DFT results

r2SCAN meta-GGA gives cubic cadmium scandium carbide CdSc₃C (Pm3̄m) an average volume per atom of 18.9 Å3/atom. r²SCAN+D3(BJ) gives rhombohedral intermetallic HfAu₃ (R3̄m) an average volume per atom of 18.2 Å3/atom. As measured, TaN (P-6m2) has a volume of 10.78 Å³/atom (diffraction). TPSS predicts that theta-TaN (P6̄m2) has an average volume per atom of 10.9 Å3/atom. r²SCAN+SOC gives trigonal titanium niobium tungsten nitride TiNb₂WN₄ (P3m1) an average volume per atom of 10.4 Å3/atom. r2SCAN meta-GGA gives Sr2AuSb (Amm2) an average volume per atom of 32.2 Å3/atom. DFT-LDA gives AgCuSb (F-43m) an average volume per atom of 18.3 Å3/atom. DFT (PBEsol) gives LaAg2Al2 (I4/mmm) (+2% uniaxial strain along [110]) an average volume per atom of 21.0 Å3/atom. HSE06 hybrid DFT gives trigonal TiMgTeO₆ (P312) an average volume per atom of 11.2 Å3/atom. HSE06 hybrid DFT predicts that monoclinic Hg₃Zn₂STe₄ (Cm) has an average volume per atom of 30.6 Å3/atom. DFT (PBEsol) gives tetragonal cesium cadmium hydride Cs₂CdH₄ (I4/mmm) an average volume per atom of 19.4 Å3/atom. HSE06 hybrid DFT gives tetragonal Nb₂W₂GeSi₇ (P4mm) an average volume per atom of 14.1 Å3/atom. HSE06 hybrid DFT gives trigonal Cs₆Te₂SeS (P3) an average volume per atom of 48.1 Å3/atom. OFR2 predicts that orthorhombic yttrium palladium germanide Y₂Pd₂Ge (Immm) has an average volume per atom of 20.1 Å3/atom. r²SCAN+rVV10 gives monoclinic Sn₂Pb₂SeSTe₂ (Pm) an average volume per atom of 29.7 Å3/atom. rVV10 gives trigonal Zr₃S₄Te₂ (P3̄m1) an average volume per atom of 25.8 Å3/atom. CHGNet 0.3.0 (machine-learned potential) gives rhombohedral AlBAs₂ (R3m) (at a pressure of 10 GPa) an average volume per atom of 16.4 Å3/atom. HSE06 hybrid DFT predicts that tetragonal intermetallic LaMnGa (P4/nmm) (remark: not the ground state; doubtful) has an average volume per atom of 24.5 Å3/atom. DFT (PBEsol) gives monoclinic potassium scandium niobium oxide KSc₂NbO₆ (C2/m) an average volume per atom of 12.4 Å3/atom. DFT-LDA predicts that triclinic P₄SeS (P1̄) has an average volume per atom of 19.1 Å3/atom. DFT (PBEsol) predicts that monoclinic ZrNa₂K₂S₃Se (Cm) has an average volume per atom of 34.7 Å3/atom. r2SCAN meta-GGA gives tetragonal intermetallic TaAgPtZn (I4̄m2) an average volume per atom of 15.9 Å3/atom. HSE06 hybrid DFT predicts that BaSrCdP2 (Cmc21) has an average volume per atom of 28.6 Å3/atom. HSE06 hybrid DFT gives tetragonal thallium niobium oxide TlNbO₃ (P4mm) an average volume per atom of 16.6 Å3/atom. DFT (PBEsol) gives monoclinic intermetallic Zr₂NbVW₂ (C2/m) an average volume per atom of 17.9 Å3/atom.